First-principles data

DFT (r2SCAN) run on magnesium cadmium germanide MgCdGe (space group F-43m), [111] axis strained uniaxially by +2.25% finished: lattice constant a = 6.442 Å, mass per unit volume = 5.204 g/cm3, average distance from each atom to its closest neighbor = 2.776 Å, smallest first-neighbour distance of cadmium = 2.777 Å, longest Cd–X distance (X = first-shell neighbor) = 2.827 Å, mean lateral strain ε_lat = -0.486 %
DFT (r2SCAN) run on PdS2 (space group Pnnm), +3.6% biaxial strain in the (100) plane finished: lattice constant a = 4.629 Å, length of lattice vector b = 5.969 Å, lattice parameter c = 3.977 Å, mass per unit volume = 5.155 g/cm3, average distance from each atom to its closest neighbor = 2.187 Å, smallest first-neighbour distance of sulfur = 2.023 Å; vs experiment: unstrained PdS2 (Pbca): density 4.75 g/cm³
r2SCAN+D3(BJ) run on ordered Hf0.25Zr0.75Se1.5Te0.5 (space group P3m1) finished: lattice constant a = 3.822 Å, lattice parameter c = 25.37 Å, mass per unit volume = 6.112 g/cm3, average distance from each atom to its closest neighbor = 2.717 Å, smallest first-neighbour distance of zirconium = 2.667 Å, longest Zr–X distance (X = first-shell neighbor) = 2.905 Å
DFT (PBEsol) run on intermetallic Sc2CrNi9 (space group P4/mmm), [001] axis strained uniaxially by +1% finished: lattice constant a = 3.578 Å, lattice parameter c = 10.93 Å, mass per unit volume = 7.955 g/cm3, average distance from each atom to its closest neighbor = 2.483 Å, smallest first-neighbour distance of nickel = 2.435 Å, longest Ni–X distance (X = first-shell neighbor) = 2.658 Å
DFT (r2SCAN) run on H3GaNF3 (space group Aem2), biaxially strained by +2.25% in the (010) plane finished: lattice constant a = 5.578 Å, length of lattice vector b = 5.367 Å, lattice parameter c = 9.838 Å, mass per unit volume = 3.241 g/cm3, average distance from each atom to its closest neighbor = 1.462 Å, smallest first-neighbour distance of fluorine = 1.857 Å; vs experiment: H3GaNF3 (Aem2): a = 5.446, b = 5.446, c = 9.866 Å (diffraction, on the paper's own axes)
hybrid DFT (HSE06) run on ScLiNaSbS4 (space group P2/m) finished: lattice constant a = 6.723 Å, length of lattice vector b = 3.806 Å, lattice parameter c = 6.688 Å, mass per unit volume = 3.336 g/cm3, average distance from each atom to its closest neighbor = 2.660 Å, lattice angle β of the conventional cell = 109.1 deg
DFT (r2SCAN) run on intermetallic Pt2Ni3Al5 (space group C2/m), biaxially strained by -1.5% in the (001) plane finished: lattice constant a = 12.59 Å, length of lattice vector b = 4.061 Å, lattice parameter c = 5.176 Å, mass per unit volume = 9.193 g/cm3, average distance from each atom to its closest neighbor = 2.491 Å, smallest first-neighbour distance of nickel = 2.470 Å
DFT (r2SCAN) run on intermetallic NiCu4 (space group P4_2/m), under 8 GPa pressure finished: lattice constant a = 5.583 Å, lattice parameter c = 6.906 Å, mass per unit volume = 9.653 g/cm3, average distance from each atom to its closest neighbor = 2.460 Å, smallest first-neighbour distance of nickel = 2.459 Å, longest Ni–X distance (X = first-shell neighbor) = 2.498 Å
DFT (PBEsol) run on intermetallic CoPt2 (space group I4/mmm), biaxially strained by -1% in the (001) plane finished: lattice constant a = 2.665 Å, lattice parameter c = 11.41 Å, mass per unit volume = 18.41 g/cm3, average distance from each atom to its closest neighbor = 2.601 Å, smallest first-neighbour distance of cobalt = 2.601 Å, longest Co–X distance (X = first-shell neighbor) = 2.665 Å
DFT (r2SCAN) run on barium scandium iron oxide BaSc2FeO6 (space group R-3) finished: lattice constant a = 5.742 Å, lattice parameter c = 13.92 Å, mass per unit volume = 4.750 g/cm3, average distance from each atom to its closest neighbor = 2.013 Å
DFT (r2SCAN) run on ordered Sc0.25Al0.75N (space group Amm2), Amm2 atomic arrangement finished: lattice constant a = 3.174 Å, length of lattice vector b = 6.389 Å, lattice parameter c = 9.013 Å, mass per unit volume = 3.306 g/cm3, average distance from each atom to its closest neighbor = 1.915 Å
DFT (r2SCAN) run on Ga2AsBi (space group I-42d), under 3 GPa pressure finished: lattice constant a = 5.921 Å, lattice parameter c = 11.73 Å, mass per unit volume = 6.841 g/cm3, average distance from each atom to its closest neighbor = 2.501 Å, smallest first-neighbour distance of gallium = 2.440 Å, longest Ga–X distance (X = first-shell neighbor) = 2.682 Å
DFT (r2SCAN) run on strontium calcium telluride SrCa2Te3 (space group P-3m1) finished: lattice constant a = 4.593 Å, lattice parameter c = 11.26 Å, mass per unit volume = 4.445 g/cm3, average distance from each atom to its closest neighbor = 3.229 Å
r2SCAN+rVV10 run on TaPt4Se10 (space group C2/m) finished: lattice constant a = 13.07 Å, length of lattice vector b = 3.685 Å, lattice parameter c = 13.91 Å, mass per unit volume = 8.710 g/cm3, average distance from each atom to its closest neighbor = 2.527 Å, lattice angle β of the conventional cell = 94.97 deg
hybrid DFT (HSE06) run on Pb5SnS3Te3 (space group P3m1), +1.2% uniaxial strain along [0001] finished: lattice constant a = 4.373 Å, lattice parameter c = 21.77 Å, mass per unit volume = 7.523 g/cm3, average distance from each atom to its closest neighbor = 3.071 Å, smallest first-neighbour distance of tin = 2.925 Å, longest Sn–X distance (X = first-shell neighbor) = 3.185 Å
DFT (r2SCAN) run on ordered Hf0.75Ti0.25RhSi (space group Pm) finished: lattice constant a = 6.435 Å, length of lattice vector b = 3.877 Å, lattice parameter c = 7.366 Å, mass per unit volume = 10.01 g/cm3, average distance from each atom to its closest neighbor = 2.523 Å